Computed values

Measurements on ZrNiSn (F-43m) find a = 6.109 Å (neutron powder diffraction). Within r2SCAN+rVV10, half-Heusler ZrNiSn (F-43m) is found to have an a of 6.094 angstrom. Within LAK, Cs$_2$Hg$_3$I$_8$ (Cm, no. 8) is found to have an a of 7.522 angstrom, a b-axis length of 22.534 angstrom, a length of lattice vector c of 7.879 angstrom and a β angle of 109.59 degrees. Experimentally, NdScO3 (Pnma) has a = 5.777, b = 8.007, c = 5.581 Å (diffraction, on the paper's own axes). Within GGA-PBE, perovskite neodymium scandate is found to have an a of 5.834 angstrom, a b-axis length of 8.081 angstrom and a length of lattice vector c of 5.606 angstrom. Within BLYP, phosphoric acid (P2$_1$/c, no. 14) (remark: it relaxed far from the starting structure) is found to have an a of 6.125 angstrom, a b-axis length of 4.894 angstrom, a length of lattice vector c of 19.937 angstrom and a β angle of 89.00 degrees. When ZnCo2O4 (Fd-3m) is measured, a = 8.047 Å (spinel). Within revPBE, zinc cobaltite (Fd$\bar{3}$m, no. 227) is found to have an a of 8.209 angstrom. In experiments on GaTe (C2/m), a = 17.404, b = 4.077, c = 10.456 Å (on the paper's own axes). Within vdW-DF2, monoclinic gallium telluride is found to have an a of 18.284 angstrom, a b-axis length of 4.316 angstrom, a length of lattice vector c of 10.995 angstrom and a β angle of 104.11 degrees. ThCr2Si2-type As$_2$LaPd$_2$ was studied in revPBE, where its a equals 4.375 angstrom and its length of lattice vector c equals 10.588 angstrom. Measurements on SmPO4 (P21/c) find b = 6.89 Å (powder X-ray diffraction, on the paper's own axes). Within PBE0, samarium phosphate (P2$_1$/c, no. 14) is found to have an a of 6.352 angstrom, a b-axis length of 6.905 angstrom, a length of lattice vector c of 8.044 angstrom and a β angle of 125.88 degrees. In the lab, SrTa2O6 (Pnma) shows a = 11.013, b = 7.632, c = 5.621 Å (diffraction, on the paper's own axes). alpha-strontium metatantalate was studied in AM05, where its a equals 11.058 angstrom, its b-axis length equals 7.634 angstrom and its length of lattice vector c equals 5.605 angstrom. niobium triselenide (P2$_1$/m, no. 11) was studied in r²SCAN, where its a equals 10.330 angstrom, its b-axis length equals 3.510 angstrom, its length of lattice vector c equals 15.835 angstrom and its β angle equals 109.12 degrees. In the lab, NbSi2 (P6222) shows a = 4.797 Å (hexagonal). Within optB86b-vdW, hexagonal niobium disilicide is found to have an a of 4.805 angstrom and a length of lattice vector c of 6.606 angstrom. Experimentally, Cr3Si (Pm-3n) has a = 4.558 Å (cubic). Within MS2, trichromium silicide (Pm$\bar{3}$n, no. 223) is found to have an a of 4.476 angstrom. When MoSi2 (I4/mmm) is measured, a = 3.2, c = 7.85 Å (tetragonal). Within vdW-DF2, α-molybdenum disilicide (I4/mmm, no. 139) is found to have an a of 3.289 angstrom and a length of lattice vector c of 8.005 angstrom. In the lab, BrCuSe3 (Pmna) shows a = 14.363, b = 4.488, c = 7.696 Å (diffraction, on the paper's own axes). Within r²SCAN, BrCuSe$_3$ (Pmna, no. 53) is found to have an a of 14.378 angstrom, a b-axis length of 4.860 angstrom and a length of lattice vector c of 7.540 angstrom. When CoSnTi (F-43m) is measured, a = 6.009 Å (diffraction). CoSnTi (F$\bar{4}$3m, no. 216) was studied in LAK, where its a equals 6.079 angstrom. When MnSn2 (I4/mcm) is measured, a = 6.66 Å (tI12). Within BEEF-vdW, MnSn2 (I4/mcm) is found to have an a of 6.760 angstrom and a length of lattice vector c of 5.551 angstrom. Experiment gives ZnAl2O4 (Fd-3m) a = 8.1 Å (H1_1 (spinel type), diffraction). Within vdW-DF2, zinc aluminate spinel (Fd$\bar{3}$m, no. 227) is found to have an a of 8.274 angstrom. In the lab, Co2TiGa (Fm-3m) shows a = 5.85 Å. Within GGA-PBEsol, Co2TiGa (Fm-3m) is found to have an a of 5.754 angstrom. In the lab, YAlO3 (Pnma) shows a = 3.68 Å (perovskite, pseudocubic one-formula cell, on the paper's own axes). Within vdW-DF-cx, orthorhombic yttrium orthoaluminate is found to have an a of 5.325 angstrom, a b-axis length of 7.387 angstrom and a length of lattice vector c of 5.183 angstrom. In the lab, CsTe3TmZn (Cmcm) shows a = 4.347, b = 16.712, c = 11.516 Å (153 K, diffraction, on the paper's own axes). CsTe$_3$TmZn (Cmcm, no. 63) was studied in GGA-PBEsol, where its a equals 4.312 angstrom, its b-axis length equals 16.784 angstrom and its length of lattice vector c equals 11.394 angstrom. In experiments on InTe (Fm-3m), a = 6.18 Å (cubic rocksalt, 300 K, powder X-ray diffraction). Within rVV10, indium monotelluride (Fm$\bar{3}$m, no. 225) is found to have an a of 6.350 angstrom. kagome Bi$_5$CsTi$_3$ was studied in revPBE+D3, where its a equals 5.729 angstrom and its length of lattice vector c equals 9.034 angstrom. Experiment gives KO6Os2 (Fd-3m) a = 10.107 Å. Within rVV10, pyrochlore KO$_6$Os$_2$ is found to have an a of 10.229 angstrom. Experiment gives Na2S (Fm-3m) a = 6.526 Å (antifluorite). cubic sodium sulfide was studied in LAK, where its a equals 6.466 angstrom.